Calculated properties

CdHgS2 (I-42d) by HSE -> average volume per atom 25.7 Å3/atom
Zn5S3Te2 (I-4m2) by r²SCAN -> average volume per atom 22.9 Å3/atom
chalcopyrite copper aluminum telluride, -1.5% equibiaxial strain in (100) by r2SCAN+D3(BJ)-ATM -> average volume per atom 26.7 Å3/atom
Cd2HgTe3 (P-4m2) by r²SCAN -> average volume per atom 35.3 Å3/atom
Cs2Mg4Se3S (Amm2) by GGA-PBEsol -> average volume per atom 29.5 Å3/atom
Ba2ScO3Cl (P4/nmm) by MACE-MPA-0 (machine-learned potential) -> average volume per atom 19.6 Å3/atom
Mg3WN3 (Cmcm) by HSE -> average volume per atom 11.4 Å3/atom
SrCuSi (P63/mmc) by LDA -> average volume per atom 21.4 Å3/atom
PtS (P42/m), -0.75% biaxial strain in the (001) plane by HSE -> average volume per atom 16.9 Å3/atom; vs expt.: unstrained PtS (P42/mmc): volume = 18.36 Å³/atom (diffraction)
calcium magnesium oxide (CaMgO2) (P4/nmm) by r²SCAN -> average volume per atom 12.6 Å3/atom
Li8PoTe3 (Pm-3m) by HSE -> average volume per atom 23.2 Å3/atom
BaMg2Se2S (Imm2) by rMS-RPBEl -> average volume per atom 26.1 Å3/atom
LaRuSi3 (I4mm) by r²SCAN -> average volume per atom 18.1 Å3/atom
Mg6SeO5 (P31m) by PET-OMAD-S+D3(BJ) (machine-learned potential) -> average volume per atom 13.3 Å3/atom
CsKHfF6 (P312) by PET-MAD-S 1.6 (machine-learned potential) -> average volume per atom 22.9 Å3/atom
chalcopyrite CdSnAs2 (I-42d), +2% uniaxial strain along [110] by GGA-PBEsol -> average volume per atom 28.2 Å3/atom
Ti6NbV2Zn3 (Cmmm) by SevenNet-l3i5 (machine-learned potential) -> average volume per atom 15.8 Å3/atom
LaScZn2 (P4/mmm) by GGA-PBEsol -> average volume per atom 21.2 Å3/atom
NaMg2AlS4 (I-42m) by vdW-DF3-opt2 -> average volume per atom 22.7 Å3/atom
Ge7C (Amm2), -0.8% biaxial strain in the (001) plane by LDA -> average volume per atom 18.8 Å3/atom
Pb2SSe (I41/amd), at 2 GPa by vdW-DF2 -> average volume per atom 29.9 Å3/atom
LiTiPtIn (F-43m) by LDA -> average volume per atom 15.1 Å3/atom
Ge4Se3Te (Cmmm) by HSE12 -> average volume per atom 23.3 Å3/atom
LaPd4Al3 (R-3m) by SG4 -> average volume per atom 17.3 Å3/atom
CaMgZnWO6 (R3) by PET-OMAD-S (machine-learned potential) -> average volume per atom 11.5 Å3/atom
ZrZnGa2 (P4/mmm) by HSE -> average volume per atom 16.7 Å3/atom
ZrGa2-type TiAl2 by LAK -> average volume per atom 16.0 Å3/atom; vs expt.: volume = 16.09 Å³/atom (diffraction)
BaSrMg4Ag6 (P6/mmm), +1.5% equibiaxial strain in (10-10) by r²SCAN -> average volume per atom 23.8 Å3/atom
Ga2Al2As3Sb (Fmm2) by MACE-MPA-0 (machine-learned potential) -> average volume per atom 24.9 Å3/atom
Pt2Ag5 (C2/m) by EAM (force field) -> average volume per atom 15.9 Å3/atom
scandium tantalate (ScTaO4) (P21/c) by r²SCAN -> average volume per atom 12.0 Å3/atom
Mo3S4SeTe (Cm), pressure: 2 GPa by rVV10 -> average volume per atom 19.6 Å3/atom